Computed values

orthorhombic ZrO₂ in Pca2₁, No. 29 was studied in rigid-ion Morse (force field), where its volume per atom equals 11.4 Å^3/atom. Measurements on it find a volume of 11.28 Å³/atom (diffraction).
parascandolaite (KMgF₃) was studied in GGA-PBEsol, where its volume per atom equals 12.7 Å^3/atom. In the lab, it shows a volume of 12.67 Å³/atom (diffraction).
Within PET-OMat-S (machine-learned potential), orthorhombic RbLaSi₄ in C222₁, No. 20 is found to have a volume per atom of 23.9 Å^3/atom.
rhombohedral VInB₂O₆ in R3̄, No. 148 was studied in GGA-PBE, where its volume per atom equals 10.0 Å^3/atom.
GeSnSTe in R3m was studied in GGA-PBE, where its volume per atom equals 27.0 Å^3/atom.
Within MACE-MPA-0 (machine-learned potential), Si3C5 in P-43m is found to have a volume per atom of 9.4 Å^3/atom.
ZnHgS2 in P-4m2 was studied in GGA-PBEsol, where its volume per atom equals 22.1 Å^3/atom.
monoclinic CdCN₂ in C2/m, No. 12 was studied in PET-OMat-S (machine-learned potential), where its volume per atom equals 13.7 Å^3/atom. Experimentally, CdCN2 (R-3m) has a volume of 13.10 Å³/atom (diffraction).